{"formula": "IrCoNiSi6 (iridium cobalt nickel silicide)", "sg": "Imm2", "xc": "PET-OMat-S (machine-learned potential)", "bulk elastic modulus [GPa]": 169}
{"formula": "PbMgSSe", "sg": "Pmm2", "xc": "MACE-MPA-0 (machine-learned potential)", "bulk elastic modulus [GPa]": 36}
{"formula": "hcp La", "sg": "P63/mmc", "case": "started as hcp", "xc": "DFT (PBEsol)", "bulk elastic modulus [GPa]": 27, "lab value": "La (dhcp, P63/mmc): bulk modulus 24.3 GPa"}
{"formula": "Sc5Al2N7 (scandium aluminum nitride)", "sg": "R-3m", "xc": "MACE-MPA-0 (machine-learned potential)", "bulk elastic modulus [GPa]": 214}
{"formula": "YIn2N3 (yttrium indium nitride)", "sg": "P-3m1", "xc": "PET-MAD-S 1.6+D3(BJ) (machine-learned potential)", "bulk elastic modulus [GPa]": 173}
{"formula": "ordered In0.125Ga0.875P0.625As0.375", "sg": "Cm", "xc": "MACE-MPA-0 (machine-learned potential)", "bulk elastic modulus [GPa]": 75}
{"formula": "Ba3CaN2O", "sg": "P4/mmm", "xc": "MACE-MPA-0 (machine-learned potential)", "bulk elastic modulus [GPa]": 49}
{"formula": "geikielite (MgTiO3)", "sg": "R-3", "xc": "r2SCAN meta-GGA", "bulk elastic modulus [GPa]": 179, "lab value": "bulk modulus 161 GPa (single crystal, high-pressure single-crystal X-ray diffraction)"}
{"formula": "Ir6Li6Zn2SnGe", "sg": "Fmm2", "xc": "PET-OMat-S (machine-learned potential)", "bulk elastic modulus [GPa]": 133}
{"formula": "LiNbO3 (lithium niobium oxide)", "sg": "Cmcm", "xc": "DFT (PBEsol)", "bulk elastic modulus [GPa]": 73, "lab value": "LiNbO3 (trigonal, R3c): bulk modulus 114.9 GPa (single crystal, 293 K, Hill average of single-crystal constants, adiabatic, resonance)"}
{"formula": "ordered Sn0.25Ge0.5Si0.25O2", "sg": "C2/m", "xc": "rigid-ion Morse (force field)", "bulk elastic modulus [GPa]": 267}
{"formula": "Ca2ZrSnO6 (calcium zirconium tin oxide)", "sg": "Pmm2", "xc": "rigid-ion Morse (force field)", "bulk elastic modulus [GPa]": 150}
{"formula": "Rh-Co compound RhCo", "sg": "P-6m2", "xc": "DFT (PBE)", "bulk elastic modulus [GPa]": 217}
{"formula": "Se", "sg": "R-3", "xc": "r2SCAN+D3(BJ)", "bulk elastic modulus [GPa]": 14, "lab value": "Se (hexagonal, P3121): bulk modulus 9.1 GPa (298 K)"}
{"formula": "cubic perovskite BaMoO3", "sg": "Pm-3m", "xc": "r2SCAN meta-GGA", "bulk elastic modulus [GPa]": 194}
{"formula": "In2NP", "sg": "P-4m2", "xc": "DFT (PBE)", "bulk elastic modulus [GPa]": 82}
{"formula": "ZrAlC2 (zirconium aluminum carbide)", "sg": "P4/mmm", "xc": "DFT (PBEsol)", "bulk elastic modulus [GPa]": 198}
{"formula": "PbGe (lead germanide)", "sg": "F-43m", "xc": "r2SCAN meta-GGA", "bulk elastic modulus [GPa]": 42}
{"formula": "MoNbCN", "sg": "P4/mmm", "xc": "SevenNet-l3i5 (machine-learned potential)", "bulk elastic modulus [GPa]": 317}
{"formula": "RbAgF3", "sg": "Pm-3m", "case": "started as Cmmm", "xc": "DFT-LDA", "bulk elastic modulus [GPa]": 82}
{"formula": "PbSnTe2 (lead tin telluride)", "sg": "R-3m", "xc": "DFT (PBE)", "bulk elastic modulus [GPa]": 40}
{"formula": "TaCu", "sg": "C2/m", "xc": "PET-OMat-S (machine-learned potential)", "bulk elastic modulus [GPa]": 180}
{"formula": "Re3MoO12 (rhenium molybdenum oxide)", "sg": "Im-3m", "xc": "PET-OMAD-S (machine-learned potential)", "bulk elastic modulus [GPa]": 240}
{"formula": "ZrTaSi4 (zirconium tantalum silicide)", "sg": "F222", "xc": "PET-OMat-S (machine-learned potential)", "bulk elastic modulus [GPa]": 149}